First-principles data

compound, symmetry, system, method, remark, ω_max(Γ) [cm-1], experiment
VGaF6, "R-3, rhombohedral", "(0001) biaxial strain, ε = +2.25%", HSE12s, without LO-TO splitting, 696, -
TiPd7, "Fm-3m, cubic", "(001) biaxial strain, ε = +3%", r2SCAN meta-GGA, without LO-TO splitting, 226, -
Fe5Ga, C2/m, +2.4% uniaxial strain along [010], DFT (PBEsol), without LO-TO splitting, 332, -
Zn3Ag, "Cmmm, orthorhombic", in the unit cell of Cd3Ag, HSE06 hybrid DFT, without LO-TO splitting, 79, -
Sr2CoZnO2Se2, P3m1, -1% uniaxial strain along [11-20], CHGNet 0.3.0+D3(BJ) (machine-learned potential), not the ground state; without LO-TO splitting, 550, -
delafossite CuGaO2, "R-3m, rhombohedral", -, r2SCAN meta-GGA, without LO-TO splitting, 726, "highest zone-centre phonon = 729 cm⁻¹ (rhombohedral delafossite, Raman spectroscopy)"
Sn3SSe3Te2, P3m1, on the lattice of Zr3SSe3Te2, r²SCAN+D3(BJ), without LO-TO splitting, 305, -
Hg2Zn3Se4Te, "R3m, rhombohedral", "(0001) biaxial strain, ε = -0.5%", r2SCAN meta-GGA, without LO-TO splitting, 230, -
TlAgSe, "P4/nmm, tetragonal", -, DFT-LDA, without LO-TO splitting, 151, -
CdZn4SeTe4, R3m, -, DFT (PBEsol), without LO-TO splitting, 218, -
HfAgGa, "P-6m2, hexagonal", -, DFT (PBEsol), without LO-TO splitting, 224, -
NiRu2, P-3m1, -, SevenNet-l3i5 (machine-learned potential), without LO-TO splitting, 212, -
Cu2ZnGeTe4, I-42m, +0.75% uniaxial strain along [100], r2SCAN meta-GGA, without LO-TO splitting, 222, -
MgNb2Ir3, "P4/mmm, tetragonal", -, r2SCAN meta-GGA, without LO-TO splitting, 317, -
La4O, Pm-3m, -, r2SCAN meta-GGA, without LO-TO splitting, 247, -
NbRu3Si4, "R3, rhombohedral", in the unit cell of NbCo3Si4, MACE-MPA-0 (machine-learned potential), without LO-TO splitting, 498, -
Na3In2GaO6, "P-31m, trigonal", -, r2SCAN meta-GGA, without LO-TO splitting, 530, -
ScTiSi, "P4/nmm, tetragonal", -, PET-OMat-S (machine-learned potential), without LO-TO splitting, 313, -
IrRhCdPb, "F-43m, cubic", in the unit cell of IrRhCdGa, HSE06 hybrid DFT, without LO-TO splitting, 219, -
Zn3S2Se, "Immm, orthorhombic", -, r2SCAN meta-GGA, without LO-TO splitting, 262, -
Ta2HfSiC4, P3m1, -, HSE06 hybrid DFT, without LO-TO splitting, 806, -
SrNi2Si2N, "I4/mmm, tetragonal", uniaxial strain ε = +1% along [100], r2SCAN meta-GGA, without LO-TO splitting, 943, -
CdHg2Be2O5, "R3m, rhombohedral", -, CHGNet 0.3.0 (machine-learned potential), without LO-TO splitting, 813, -
ordered PbS0.6Se0.4, "R-3m, rhombohedral", -, optB88-vdW, without LO-TO splitting, 218, -